formula  space group  method  remark  enthalpy of formation [eV atom⁻¹]  experiment
BAlAsSb  R3m  DFT-PBEsol  -  0.06  -
ordered Ge1.5Si1.5Sb4  Pm  PET-OMat-S (machine-learned potential)  -  0.32  -
YPt2SnP (yttrium platinum tin phosphide)  P4/nmm  PET-MAD-S 1.6 (machine-learned potential)  -  -0.90  -
InGa5Al2N8 (indium gallium aluminum nitride)  Cm  DFT (r2SCAN)  doubtful: it includes the strain energy of another functional's geometry  -0.76  -
WCu  R-3m  MACE-MPA-0 (machine-learned potential)  -  0.41  -
ordered Hf0.5Ti0.5O2  I-4m2  DFT-PBE  -  -3.22  HfTiO4 (orthorhombic alpha-PbO2 type, disordered, Pbcn): formation enthalpy -2034 kJ/mol (powder, 298 K, oxide-melt solution calorimetry with tabulated oxide enthalpies)
BeGeCTe  R3m  DFT-PBEsol  doubtful: it includes the strain energy of another functional's geometry  0.71  -
VTiC2  P4/mmm  DFT-PBEsol  -  -0.76  -
ordered ZrS1.75Se0.25  Pm  DFT-PBE  doubtful: it includes the strain energy of another functional's geometry  -1.51  -
Na2Mn3O7  P-1  PBE+U  -  -1.95  -
ScZnInO4 (scandium zinc indium oxide)  R3m  DFT (LDA)  -  -2.45  -
AlGaZnO4 (aluminum gallium zinc oxide)  R3m  DFT-PBEsol  -  -2.14  -
W2MoTiSi5 (tungsten molybdenum titanium silicide)  Cm  rev-vdW-DF2  doubtful: it includes the strain energy of another functional's geometry  -0.27  -
Bi8Se3P  P3m1  rVV10  -  -0.06  -
GaAuSeTe  P-3m1  DFT (LDA)  -  -0.04  -
1T-HfSe2  P-3m1  DFT (r2SCAN)  doubtful: it includes the strain energy of another functional's geometry  -1.55  -